Formula & Symmetry & Case & experiment & Theory & Remark & Result \\
\hline
TiVO4 & I-4m2 & +1.2% biaxial strain in the (110) plane & - & GGA-PBEsol & - & a-axis length 3.743 Å; cell length c 9.475 Å; crystallographic density D$_x$ 4.075 g/cm³; average nearest-neighbor distance ⟨d$_{NN}$⟩ 1.913 Å; shortest V nearest-neighbour distance 1.905 Å; longest V bond length in the first coordination shell 1.933 Å \\
cubic perovskite BaZrO$_3$ & - & biaxially strained by -1.5% in the (001) plane & unstrained BaZrO3 (cubic perovskite, Pm-3m): highest zone-centre phonon = 516 cm⁻¹ (single crystal, infrared reflectivity with Kramers-Kronig analysis) & GGA-PBE & without LO-TO splitting & highest Γ-point phonon frequency 516 cm^-1 \\
Zn$_4$S$_3$O & P3m1, #156 & biaxially strained by +2% in the (0001) plane, cell otherwise fixed & - & GGA-PBE & doubtful: it includes the strain energy of another functional's geometry & strain energy per atom -9.390 meV atom⁻¹ \\
SrNiC$_2$O$_6$ & R$\bar{3}$m, #166 & - & - & r²SCAN & - & theoretical E$_g$ sampled on the k-grid (possibly larger than the full-zone gap, set to 0 when less than 0.1 eV) 2.68 eV \\
3R-MoSe$_2$ & - & biaxially strained by -3% in the (0001) plane & - & GFN1-xTB (tight binding) & doubtful: it relaxed to a cell whose proportions differ from the given one's by over 8% & volume 19.2 Å³ per atom \\
rock-salt PbS & - & +1.6% [001] uniaxial strain & unstrained PbS (Fm-3m): hole mass = 0.1 m_e & rev-vdW-DF2 & - & direction-averaged hole mass m$_h$ (harmonic mean) 0.140 m_e \\
CoPtNi$_2$Al$_4$ & I4/mmm, #139 & biaxially strained by -1.5% in the (001) plane & - & GGA-PBEsol & - & density of states within about 0.2 eV of the Fermi energy 0.535 states/eV per atom; spin polarization P close to the Fermi level -23.33 %; maximum local spin moment 0.709 μ_B \\
NiO & R$\bar{3}$m, #166 & biaxially strained by +2.4% in the (11$\bar{2}$0) plane & unstrained NiO (R-3m): a = 2.95, c = 7.212 Å (2 K, neutron powder diffraction); unstrained NiO (trigonal, R-3m): density = 6.79 g/cm³ (296 K, X-ray density) & GGA-PBEsol & - & cell length c 7.260 Å; crystallographic density D$_x$ 6.938 g/cm³; average nearest-neighbor distance ⟨d$_{NN}$⟩ 2.059 Å; shortest Ni nearest-neighbour distance 2.059 Å; longest Ni bond length in the first coordination shell 2.109 Å; strain along the (11$\bar{2}$0) plane normal -2.498 % \\
Rh4Ni4Zn5C4 & Cmmm & - & - & GGA-PBE & - & maximum local spin moment 0.000 μ_B \\
CuGeSb$_2$S$_5$ & P3m1, #156 & - & - & LDA (VWN) & - & density of states within about 0.2 eV of the Fermi energy 0.460 states/eV per atom \\
MgPtTiO$_4$ & Imma, #74 & +2% [001] uniaxial strain & - & MACE-MPA-0 (machine-learned potential) & - & strain energy per atom 0.796 meV atom⁻¹; uniaxial stress σ (positive in tension) 1.138 GPa \\
FeCo$_2$NiB$_4$ & Amm2, #38 & +2.4% [001] uniaxial strain & - & PET-OMat-S (machine-learned potential) & - & volume 7.9 Å³ per atom \\
MnNi2Cu & Cmmm & - & - & MACE-MPA-0 (machine-learned potential) & not the ground state & min. optical phonon freq. at Γ (imag. as negative) 106.5 cm^-1 \\
CuAl$_3$ & C2/m, #12 & - & - & r²SCAN & - & shortest Cu nearest-neighbor distance 2.643 Å \\
Zn$_2$Sn$_3$O$_8$ & C2/m, #12 & under an applied pressure of 1.5 GPa & - & GGA-PBEsol & - & volume 12.3 Å³ per atom \\
CoZr$_3$Ni$_2$Si$_3$ & P3m1, #156 & biaxially strained by -3% in the (0001) plane & - & r²SCAN & - & density of states within about 0.2 eV of the Fermi energy 0.465 states/eV per atom; strain energy per atom 17.47 meV atom⁻¹; mean in-plane stress (negative in compression) -5.703 GPa \\